tetragonal AgTa<sub>2</sub>Sb<sub>3</sub> (P-4m2, #115), Ag-site Mg (Mg<sub>Ag</sub>), 1 in 4 by DFT (PBE) → density of states within about 0.4 eV of the Fermi level 0.481 states/eV per atom
Fe, (001) film, about 14 Å thick, with Cu for the outermost Fe by DFT (PBEsol) (remark: doubtful) → net moment 0.56 μB per atom
aragonite-type lead carbonate, (010) surface, 10.5 Å film by SCAN → calculated band gap 3.79 eV [experiment: bulk PbCO3 (Pnma): band gap 4.4 eV]
monoclinic ordered Na<sub>0.5</sub>Li<sub>0.5</sub>S (C2/m, #12), (010) surface, 6.9 Å film by DFT (PBE) → ionization potential 4.52 eV
hexagonal BN (boron nitride) (P-6m2, #187), freestanding sheet, 1 layer by DFT-LDA → hole mass (harmonic mean over directions) 0.628 m_e
tetragonal ordered Hf<sub>0.5</sub>Zr<sub>0.5</sub>SiO<sub>4</sub> (I-4m2, #119), Si-site Al (Al<sub>Si</sub>) (site 2 of 2), 1 in 6 by mBJ (remark: doubtful) → net spin moment of the cell 1 μB, largest spin moment on one atom 0.212 μB
monoclinic TaVO<sub>5</sub> (P2<sub>1</sub>/m, #11), (010) surface, 3.7 Å film by vdW-DF-cx → electron affinity 4.83 eV
L12 Fe3Pt (Pm-3m), (111) surface, 4.2 Å film by LDA (VWN) (remark: doubtful: it includes the strain energy of another functional's geometry) → surface energy 2.49 J/m²
Pb5S3Se2 (C2/m), neutral Pb vacancy (site 3 of 3), 30-atom cell, from the pure elements by SevenNet-l3i5 (machine-learned potential) → defect formation energy 1.44 eV
tetragonal Sc<sub>2</sub>CN (P4/mmm, #123) by DFT-LDA → volume 11.5 Å³ per atom
cubic AgSe (F-43m, #216), (110) surface, 12.4 Å film by DFT (PBEsol) → density of states within about 0.2 eV of the Fermi level 0.914 states/eV per atom
orthorhombic PtAgCu<sub>2</sub> (Pmm2, #25), (110) surface, 4.4 Å film by DFT (PBEsol) (remark: doubtful) → density of states within about 0.2 eV of the Fermi level 0.506 states/eV per atom
HfZr<sub>2</sub>S<sub>6</sub>, neutral Zr vacancy (V<sub>Zr</sub>) in a sheet, 27-atom cell, from the pure elements by PET-MAD-S 1.6 (machine-learned potential) → defect formation energy 7.94 eV
orthorhombic Hf<sub>2</sub>TiCN<sub>2</sub> (Imm2, #44), neutral N on the C site (N<sub>C</sub>), 30-atom cell, from the pure elements by DFT (PBE) → defect formation energy -1.38 eV
cubic strontium titanate (Pm-3m, #221) by PBE0 → calculated widest gap near the Fermi level 4.014 eV, calculated gap between filled and empty levels 4.014 eV [experiment: band gap 3.2 eV (powder, photoelectrochemical photocurrent spectrum)]
trigonal LiSbTe<sub>2</sub> (P-3m1, #164), (10-10) surface, 14.8 Å film by r2SCAN meta-GGA → ionization potential 5.05 eV
ordered InSe<sub>0.5</sub>S<sub>0.5</sub>, freestanding sheet by r2SCAN+D4 → calculated widest gap near the Fermi level 1.972 eV, calculated gap between filled and empty levels 1.972 eV
hexagonal SnMoS<sub>4</sub> (P-6m2, #187), neutral Mo vacancy (V<sub>Mo</sub>), under +2.4% of biaxial strain in the (0001) plane, 24-atom cell, from the pure elements by MACE-MPA-0 (machine-learned potential) (remark: doubtful: it includes the strain energy of another functional's geometry) → defect formation energy 4.38 eV
rhombohedral ordered PbSn<sub>0.5</sub>Si<sub>0.5</sub>O<sub>3</sub> (R-3, #148) by DFT (PBEsol) → energy of formation -1.69 eV per atom
L10 iron platinum (P4/mmm, #123), (110) surface, 11.4 Å film by DFT (PBEsol) → density of states within about 0.2 eV of the Fermi level 0.824 states/eV per atom, largest spin moment on one atom 3.081 μB
orthorhombic WMoC (P2<sub>1</sub>2<sub>1</sub>2, #18) by r2SCAN+SOC (remark: doubtful: the average over energy may be far from the value at the Fermi level itself, and can even change the other way) → density of states within about 0.4 eV of the Fermi level 0.502 states/eV per atom
Sn2S3Se (P3m1) by r2SCAN+D3(BJ) → calculated widest gap near the Fermi level 0.901 eV, calculated gap between filled and empty levels 0.901 eV
θ-alumina by DFT (PBEsol) → density 3.591 g/cm³, mean distance to the nearest neighbour 1.792 Å, lattice constant a 11.81 Å, lattice constant b 2.921 Å, lattice constant c 5.637 Å, β of the conventional cell 104.1 ° [experiment: density 3.56 g/cm³ (θ, monoclinic), a = 11.86, c = 5.63 Å (powder, X-ray diffraction, on the paper's own axes)]
KSrCO3F (Amm2), under +2% of biaxial strain in the (11-20) plane by HSE03 → calculated widest gap near the Fermi level 5.414 eV, calculated gap between filled and empty levels 5.414 eV [experiment: unstrained KSrCO3F (P-6m2): optical gap 6.36 eV (single crystal, UV transmission cut-off wavelength)]